When Bi2Sb2S3Te3 (Cm, monoclinic) is calculated with r2SCAN+D4 (remark: doubtful: it includes the strain energy of another functional's geometry), the energy of formation is -0.26 eV/atom. When hcp iridium is calculated with PET-OMat-S (machine-learned potential), the elastic Debye temperature is 322.4 K. In the lab, Ir (cubic, Fm-3m) shows a Debye temperature of 420 K. When CuBa2Se3 (P-6, hexagonal) is calculated with MS2, the density of states at the Fermi level is 1.489 states/eV per atom. When MoZrO5 (I4mm, tetragonal) (at 8 GPa) is calculated with HSE06@PBE, the theoretical smallest direct gap is 2.823 eV. When AgNa4Cl5 (Immm, orthorhombic) is calculated with PBE (remark: doubtful), the hole mass (harmonic mean over directions) is 1.583 m_e. We ran PBE on MnCrO4 (Cmmm, orthorhombic) (uniaxial strain ∥ [001]: +2.4%) and found that its longest distance from O to its first shell of neighbours is 1.914 Å and its mean transverse strain is -0.724 %. When Mo2Se3Te (P3m1) (+0.8% biaxial strain in the (0001) plane) is calculated with PBE+D3(BJ), the theoretical band gap is 0.55 eV. As measured, Mo2Se3Te (alloy, P63/mmc) has an optical gap of 1.42 eV (1 layer, photoluminescence peak). When La2Cl3Br3 (P-6, hexagonal) is calculated with PET-MAD-S 1.6 (machine-learned potential), the shear modulus (Hill average) is 17.47 GPa, the Young's modulus (Hill average) is 44.61 GPa, the elastic constant C11 is 46.12 GPa, the elastic constant C12 is 18.56 GPa, the elastic constant C13 is 28.61 GPa and the elastic constant C33 is 67.76 GPa. When GaRhLi2 (F-43m, cubic) (+3% biaxial (001) strain at constant perpendicular cell length) is calculated with PBEsol, the mean distance to the nearest neighbour is 2.612 Å, the shortest distance from Li to its first shell of neighbours is 2.612 Å and the longest distance from Li to its first shell of neighbours is 2.612 Å. When GeAs2S2Te2 (Cm, monoclinic) (at 6 GPa) is calculated with PBEsol, the lattice constant a is 11.50 Å, the lattice constant b is 5.386 Å, the lattice constant c is 10.70 Å, the density is 5.960 g/cm³, the mean distance to the nearest neighbour is 2.482 Å and the shortest distance from As to its first shell of neighbours is 2.301 Å. When normal spinel magnesium orthostannate (Fd-3m, cubic) is calculated with MACE-MPA-0 (machine-learned potential), the volume is 11.6 Å³/atom. When Ag9InSnBi (P3m1) is calculated with PET-MAD-S 1.6 (machine-learned potential), the energy of formation is 0.04 eV/atom.